{"compound": "CsCl-type LuHg", "space_group": "Pm-3m", "method": "SCAN", "density of states within about 0.2 eV of the Fermi level [states/eV per atom]": 0.473, "mean Fermi velocity [10⁵ m/s]": 7.359}
{"compound": "calcite (calcium carbonate)", "system": "under biaxial strain of +1.6% in the (0001) plane", "observed": "CaCO3 (calcite, R-3c): highest zone-centre phonon 1440 cm⁻¹ (powder, film, micro-Raman)", "method": "PBEsol", "remark": "without LO-TO splitting", "highest zone-center phonon frequency [cm-1]": 1423}
{"compound": "Mg3Sb2", "space_group": "P-3m1", "system": "+1% uniaxial strain along [11-20]", "method": "PBEsol", "remark": "without LO-TO splitting", "highest zone-center phonon frequency [cm-1]": 245}
{"compound": "zincblende zinc(II) oxide", "system": "under uniaxial strain of +1.2% in the [110] direction", "observed": "unstrained ZnO (wurtzite, P63mc): hole mass 0.59 m_e (single value)", "method": "PBE+D3(BJ)", "hole mass (harmonic mean over directions) [m_e]": 0.342, "energy relative to the unstrained cell [meV/atom]": 0.527, "uniaxial stress, positive in tension [GPa]": 1.258}
{"compound": "delta-Al3Ni2", "space_group": "P-3m1", "system": "under uniaxial strain of +1% in the [0001] direction", "method": "SevenNet-0 (machine-learned potential)", "energy relative to the unstrained cell [meV/atom]": 0.793, "uniaxial stress, positive in tension [GPa]": 1.754}
{"compound": "bcc tantalum metal", "system": "under biaxial strain of +2% in the (001) plane", "observed": "unstrained Ta (Im-3m): electron–phonon coupling constant 0.68 (tunnelling); unstrained Ta (bcc, Im-3m): resistivity 13 μΩ cm (298 K), resistivity 12.45 μΩ cm (298 K)", "method": "r2SCAN", "resistivity from phonons at 300 K (in the basal plane) [μΩ cm]": 16.70, "resistivity from phonons at 300 K (along c) [μΩ cm]": 15.21, "electron-phonon coupling constant λ": 1.087, "electrons' mean free path at 300 K [nm]": 3.096}
{"compound": "cubic BAs", "space_group": "F-43m", "system": "+1.2% biaxial strain in the (001) plane", "method": "GFN1-xTB (tight binding)", "mean electron effective mass [m_e]": 0.37}
{"compound": "CaPd5", "space_group": "P6/mmm", "method": "WC", "formation energy [eV/atom]": -0.3}
{"compound": "defect chalcopyrite zinc aluminum selenide", "method": "PBEsol", "elastic constant C33 [GPa]": 65.09, "elastic constant C44 [GPa]": 36.30, "Poisson's ratio (Hill average)": 0.249, "longitudinal speed of sound in a polycrystal [km/s]": 4.191, "transverse speed of sound in a polycrystal [km/s]": 2.421, "elastic Debye temperature [K]": 279.1}
{"compound": "calcite-type ScBO3", "space_group": "R-3c", "method": "PBEsol", "hole mass (harmonic mean over directions) [m_e]": 1.614, "shear modulus (Hill average) [GPa]": 80.65, "Young's modulus (Hill average) [GPa]": 209.3, "elastic constant C11 [GPa]": 339.2, "elastic constant C12 [GPa]": 136.9}
{"compound": "CSi7", "space_group": "P-4m2", "method": "PET-OMat-S (machine-learned potential)", "volume [Å³/atom]": 18}
{"compound": "Hf2TaC3", "space_group": "P-3m1", "method": "PBEsol", "lattice constant a [Å]": 3.213, "lattice constant c [Å]": 7.883, "density [g/cm³]": 13.52, "mean distance to the nearest neighbour [Å]": 2.260}
{"compound": "α-nickel monosulfide", "system": "under uniaxial strain of -0.8% in the [1-100] direction", "observed": "unstrained NiS (P63/mmc): volume 13.71 Å³/atom (300 K, diffraction)", "method": "PBEsol", "volume [Å³/atom]": 13}
{"compound": "PtS (platinum monosulfide)", "space_group": "P42/mmc", "system": "under uniaxial strain of +0.5% in the [001] direction", "observed": "unstrained PtS (P42/mmc): optical gap 0.8 eV (298 K)", "method": "HSE06", "calculated smallest direct gap [eV]": 1.801}
{"compound": "B2 PdCu", "system": "under biaxial strain of -1.2% in the (001) plane", "method": "SevenNet-0 (machine-learned potential)", "remark": "without LO-TO splitting", "highest zone-center phonon frequency [cm-1]": 196}
{"compound": "fcc calcium", "system": "under biaxial strain of +1% in the (111) plane", "observed": "unstrained Ca (Fm-3m): volume 43.93 Å³/atom (298 K, diffraction)", "method": "PBEsol", "volume [Å³/atom]": 41}